Computed values

When Cs$_2$PtHg in Fm-3m, no. 225 is calculated with r2SCAN+rVV10, the density is 7.78 g/cm³, the energy above competing phases is 179 meV/atom and the cohesive energy is 2.15 eV/atom.
When Nb$_6$SbTe in Pm-3, no. 200 is calculated with r2SCAN, the bulk modulus is 181 GPa.
When K$_2$GeO$_2$S in C2/m, no. 12 is calculated with r2SCAN, the energy of formation is -1.64 eV per atom.
We ran r2SCAN+rVV10 on Rb$_2$K$_2$AuSb in P-6m2, no. 187 and found that its bulk modulus is 15 GPa.
When Cr$_3$CN$_2$ in R-3m, no. 166 is calculated with PBE, the net moment is 0.00 μB per atom.
When Rb$_2$FeI$_2$Br$_2$ in P2$_1$2$_1$2, no. 18 is calculated with r2SCAN+U (remark: the magnetic order is undecided), the net moment is 0.57 μB per atom.
We ran r2SCAN on Fe2RhPd in P4/mmm and found that its density is 9.78 g/cm³, its energy above competing phases is 67 meV/atom, its cohesive energy is 4.85 eV/atom and its states at Fermi level is 0.77 per eV per atom.
We ran r2SCAN+rVV10 on KMnFeP$_2$ in Cmme, no. 67 and found that its energy of formation is -0.59 eV per atom.
When La2CBr2 in P-3m1 (compare: mixture) is calculated with RPBE, the volume in RPBE is 33.89 Å³ per atom and the formation energy in RPBE is -1.171 eV per atom.
We ran r2SCAN+rVV10 on KCaNi4As4 in P4/mmm and found that its net moment is 0.00 μB per atom.
When CeZrF$_7$ in P2$_1$, no. 4 is calculated with r2SCAN+U, the shear modulus is 24.1 GPa and the Young's modulus is 62 GPa.
We ran r2SCAN on NbC in P6$_3$/mmc, no. 194 and found that its volume is 11.9 Å³ per atom. Measurements on NbC (Fm-3m) find a volume of 11.16 Å³/atom (diffraction).
When Nb$_2$IrB$_2$ in P4/mnc, no. 128 is calculated with PBE, the density is 11.00 g/cm³, the energy above competing phases is 74 meV/atom, the cohesive energy is 7.44 eV/atom and the states at Fermi level is 0.67 per eV per atom.
When CuI in P3m1, no. 156 is calculated with r2SCAN+rVV10, the net moment is 0.00 μB per atom.
When Ba$_2$MnScO$_5$ in Pmc2$_1$, no. 26 is calculated with r2SCAN+U, the density is 5.64 g/cm³.
When Cu$_3$CrF$_{12}$ in R-3, no. 148 is calculated with r2SCAN+U, the largest atomic moment is 2.10 μB and the magnetisation is 0.00 T.
We ran r2SCAN on Lu$_2$FeGa$_8$ in P4/mmm, no. 123 and found that its largest atomic moment is 1.95 μB, its magnetisation is 0.00 T, its size of the spin polarisation at Fermi level is 0.0 % and its lead of parallel spins over the best other order is -171 meV per magnetic atom.
We ran PBE on K$_2$Ni(OH)$_6$ in R-3, no. 148 and found that its net moment is 0.00 μB per atom.
When GdTiNbO$_6$ in P2$_1$/c, no. 14 is calculated with r2SCAN+U, the volume is 12.0 Å³ per atom.
We ran r2SCAN on Na$_2$CuSiO$_4$ in P4$_2$/m, no. 84 and found that its density is 3.39 g/cm³, its energy above competing phases is 103 meV/atom and its cohesive energy is 4.77 eV/atom.
When dehydroxylated pyrophyllite (Al2Si4O11) in P-1 (compare: mixture) is calculated with PBE, the volume in PBE is 14.43 Å³ per atom and the formation energy in PBE is -2.817 eV per atom. Measurements on Al2Si4O11 (P-1) find a volume of 13.06 Å³/atom (diffraction).
When TlHgSeS in C2 is calculated with r2SCAN+rVV10, the volume is 28.4 Å³ per atom.
When Au2 Ge2 Sm1 in I4/mmm is calculated with PBEsol (remark: 4f moments left out), the net moment is 0.00 μB per atom.
We ran r2SCAN on Cs$_2$AgPtCl$_5$ in P4/mmm, no. 123 and found that its energy of formation is -1.41 eV per atom.